Simulation summary

## As4TeSe5 [P-1]
HSE06 results
theoretical direct band gap: 1.90 eV
theoretical SOC-corrected band gap: 1.78 eV
expt.: As2Se2.5Te0.5 (alloy, amorphous): optical gap = 1.13 eV (298 K, photon energy where absorption coefficient is about 8 cm-1, optical transmission)

## vanadium tungsten carbide (VWC2) [#194]
PBE results
volumetric mass density: 11.04 g/cm³
formation energy with respect to competing phases: 162 meV/atom
cohesion energy: 7.55 eV/atom
D(EF): 0.48 per eV per atom

## calcium chromium nitride (Ca3CrN3) [#148]
r2SCAN results
E_f: -1.08 eV/atom

## NiTeO4 [Pnc2], transition: Néel
PBE force theorem, Monte Carlo results
Néel temperature from the magnetic force theorem: 164 K

## silver iron chromium oxide (Ag2Fe2Cr3O13) [#5]
r2SCAN+rVV10 results
E_f: -1.49 eV/atom

## intermetallic KPt2Zn2 [#164]
r2SCAN results
E_f: -0.10 eV/atom

## lanthanum thorium iodide (LaThI) [#186]
r2SCAN+rVV10 results
E_f: -0.51 eV/atom

## vacancy-ordered double perovskite Rb2HfBr6 [Fm-3m]
GW (G₀W₀@r2SCAN) results
theoretical band gap: 5.71 eV

## K2V(BO3)2 [R-3m]
r2SCAN+rVV10 results
bulk modulus K: 100 GPa

## cesium holmium sulfide (CsHoS2) [#166]
r2SCAN+rVV10 results
volumetric mass density: 5.33 g/cm³
formation energy with respect to competing phases: -103 meV/atom

## La2PtH4O2 [#69]
HSE06 results
theoretical band gap: 2.51 eV

## strontium iron oxide (Sr4FeO5) [#47]
r2SCAN results
volume: 15.9 Å³ per atom

## Fe2OF4 [#9]
r2SCAN+U results
maximum local magnetic moment: 3.98 Bohr magnetons
saturation magnetization: 0.00 T
magnetic energy difference ΔE = E_other − EFM (lowest-energy other order): -161 meV per magnetic atom

## lanthanum palladium sulfide (LaPd3S4) [#223]
r2SCAN results
theoretical band gap: 0.00 eV

## lutetium iridium sulfide (LuIrS) [#216]
vdW-DF3-opt2 results
E_f: -0.64 eV/atom

## thorium chromium phosphide (ThCrP) [#129]
r2SCAN results
volumetric mass density: 8.71 g/cm³
formation energy with respect to competing phases: 321 meV/atom
cohesion energy: 5.11 eV/atom
D(EF): 0.14 per eV per atom

## ThOSe [P4/nmm]
r2SCAN results
bulk modulus K: 125 GPa

## LuB2C2 [#127]
r2SCAN results
volumetric mass density: 7.57 g/cm³
formation energy with respect to competing phases: 30 meV/atom
cohesion energy: 6.87 eV/atom
D(EF): 0.15 per eV per atom

## Pd2Se3Cl [#2]
r2SCAN+rVV10 results
volume: 22.1 Å³ per atom

## Li3MnPS [I212121]
r2SCAN results
magnetization M: 0.00 μB per atom

## calcium metatantalate [#62]
DD-r2SCANH with spin-orbit coupling results
bandgap difference (lowest direct − fundamental, DD-r2SCANH): 0.00 eV

## VIr3 [Pm-3m], (111) surface
r2SCAN results
surface energy γ: 2.75 J/m2

## calcium manganese chromium oxide (CaMnCr2O6) [#38]
PBEsol results
magnetization M: 0.30 μB per atom

## strontium bismuth manganese oxide (SrBiMn2O6) [#107]
r2SCAN results
maximum local magnetic moment: 2.95 Bohr magnetons
saturation magnetization: 0.70 T
magnitude of the spin polarisation of the Fermi-level density of states: 100 %
magnetic energy difference ΔE = E_other − EFM (lowest-energy other order): 20 meV per magnetic atom

## RbCdBrCl2 [#65]
HSE06 results
theoretical band gap: 2.88 eV

## Li2EuSiSe4 [I-42m]
r2SCAN results
maximum local magnetic moment: 6.92 Bohr magnetons
saturation magnetization: 0.00 T
magnetic energy difference ΔE = E_other − EFM (lowest-energy other order): -1 meV per magnetic atom

## Hg7O6Cl2 [#2]
r2SCAN+D4 results
volume: 18.9 Å³ per atom

## V2RuRh [Pmmm]
r2SCAN results
maximum local magnetic moment: 0.77 Bohr magnetons
saturation magnetization: 0.00 T
magnitude of the spin polarisation of the Fermi-level density of states: 14 %
magnetic energy difference ΔE = E_other − EFM (lowest-energy other order): -25 meV per magnetic atom

## sodium copper nickel telluride (NaCu2Ni2Te3) [#187]
r2SCAN results
volume: 20.8 Å³ per atom

## yttrium scandium silicide (YSc5Si4) [#38]
PBE results
E_f: -0.74 eV/atom

## spinel CuInSnS4 [#74]
HSE06 results
theoretical band gap: 1.33 eV
expt.: CuInSnS4 (alloy, Fd-3m): band gap = 1.52 eV (UV-vis-NIR spectroscopy)

## tungsten ditelluride [#12]
r2SCAN+rVV10 results
magnetization M: 0.00 μB per atom